Calculated properties

r2SCAN predicts that IrZn in C2/m has a ΔE$_f$ of -0.2 eV/atom.

r²SCAN+rVV10 predicts that Ga$_2$Nb$_3$Br$_9$ in C2/m has a ΔE$_f$ of -0.9 eV/atom.

PBE gives KHg$_4$ in I4/mmm a ΔE$_f$ of -0.2 eV/atom. In the lab, KHg4 (phase not stated) shows a formation enthalpy of -21.5 kcal/mol (298 K).

r2SCAN gives Mg$_2$RuH$_6$ in R-3 a ΔE$_f$ of -0.4 eV/atom.

r2SCAN gives LiZrRuH$_6$ in F-43m a ΔE$_f$ of -0.4 eV/atom.

r²SCAN+rVV10 gives Na6BaCl8 in Fm-3m a ΔE$_f$ of -2.2 eV/atom.

r²SCAN+D4 predicts that 2H-MoTe2 in P63/mmc has a ΔE$_f$ of -0.3 eV/atom. When MoTe2 (P21/m) is measured, the formation enthalpy is -84 kJ/mol (powder, 298.15 K, quoted from O'Hare and Hope).

r2SCAN gives SrAlGe in P-6m2 a ΔE$_f$ of -0.6 eV/atom.

HSE06 gives silver monoxide (AgO) in P2$_1$/c a ΔE$_f$ of 0.1 eV/atom. Experimentally, it has a formation enthalpy of -0.063 eV/atom (single crystal, 298 K).

r2SCAN predicts that SrCu$_2$O$_4$ in Fmmm has a ΔE$_f$ of -1.4 eV/atom.

r²SCAN+rVV10 predicts that CsHgI3 in Pmm2 has a ΔE$_f$ of -0.9 eV/atom.

r2SCAN gives praseodymium cobalt oxide (PrCoO$_3$) in R-3c a ΔE$_f$ of -2.5 eV/atom.

r²SCAN+rVV10 predicts that potassium hexachloroniobate(V) (KNbCl$_6$) in R3 has a ΔE$_f$ of -1.8 eV/atom.

HSE06 gives GaSnSbO6 in Cm a ΔE$_f$ of -1.6 eV/atom.

r²SCAN+rVV10 predicts that AlSiS$_3$ in P-31m has a ΔE$_f$ of -0.9 eV/atom.

PBEsol gives Sr$_2$RuRh$_4$B$_4$ in Fmmm a ΔE$_f$ of -0.5 eV/atom.